How well do first-principles methods describe 36H-SiC (P3m1)?

Lattice constant a. Calculations give 3.079 Å with DFT (PBEsol) and 3.074 Å with hybrid DFT (HSE06). In the lab it is 3.078 Å (diffraction).

Volume. Calculations give 10.18 Å³/atom with PBEsol+D3(BJ), 10.17 Å³/atom with PET-OMAD-S+D3(BJ) (machine-learned potential), 10.33 Å³/atom with DFT (r2SCAN), 10.24 Å³/atom with PET-MAD-S 1.6+D3(BJ) (machine-learned potential), 10.26 Å³/atom with r²SCAN+D4, 10.49 Å³/atom with CHGNet 0.3.0 (machine-learned potential), 10.35 Å³/atom with MEAM (force field), 10.31 Å³/atom with Vashishta (force field), 10.28 Å³/atom with hybrid DFT (HSE06), 10.35 Å³/atom with PET-OMAD-S (machine-learned potential), 10.23 Å³/atom with r²SCAN+D3(BJ), 11.29 Å³/atom with GFN1-xTB (tight binding), 10.33 Å³/atom with DFT (PBEsol) and 10.3 Å³/atom with r²SCAN+rVV10. Experiment gives 10.33 Å³/atom (diffraction).

Lattice constant c. Calculations give 90.47 Å with hybrid DFT (HSE06) and 90.64 Å with DFT (PBEsol). Experiment gives 90.65 Å (diffraction).